We ran PBE+U on GdRb3O3 [I-43m, cubic] and found that its largest spin moment on one atom is 6.870 μB. We ran PET-OMAD-S (machine-learned potential) on a sheet of SnSSe (+1% biaxial strain in its plane) (remark: without LO-TO splitting) and found that its top optical phonon is 315 cm-1. We ran PBE on AlGaCu2S4 [I-4, tetragonal] (biaxially strained by +1.5% in the (001) plane) and found that its lattice constant a is 5.453 Å, its lattice constant c is 10.44 Å, its density is 3.767 g/cm³, its mean distance to the nearest neighbour is 2.311 Å, its shortest distance from S to its first shell of neighbours is 2.294 Å and its strain normal to the (001) plane is -1.777 %. We ran r2SCAN on AlBiFe2O6 [C2/m] (remark: not the ground state) and found that its net moment is 0.60 μB/atom. When LiMoP2O8 [P3] is calculated with PBEsol (remark: doubtful: it includes the strain energy of another functional's geometry), the energy of formation is -2.12 eV/atom. We ran PBE on Pt3Pd [Pm-3m, cubic] (remark: doubtful) and found that its mean Fermi velocity is 2.760 10⁵ m/s. Experimentally, SnO2 (P42/mnm) has a volume of 11.91 Å³/atom (diffraction). When tin(IV) oxide [P4_2/nmc, tetragonal] is calculated with SCAN, the volume is 11.2 Å³/atom. When Pd3PtGe2Ga2 [Pm, monoclinic] is calculated with SevenNet-l3i5 (machine-learned potential), the volume is 16.7 Å³/atom. We ran PBEsol on a sheet of Mo3S4Se2 and found that its ionization energy is 5.72 eV. As measured, InN (F-43m) has a band gap of 0.61 eV (zincblende, direct). When InN [F-43m] is calculated with HSE06, the calculated smallest direct gap is 0.397 eV. When SiSn [Cm, monoclinic] is calculated with PBEsol, the lattice constant a is 13.98 Å, the lattice constant b is 4.195 Å, the lattice constant c is 5.997 Å, the density is 4.585 g/cm³, the mean distance to the nearest neighbour is 2.484 Å and the β of the conventional cell is 114.9 °. When In2GeHfO7 [Cm, monoclinic] is calculated with MACE-MPA-0+D3(BJ) (machine-learned potential), the volume is 14.3 Å³/atom.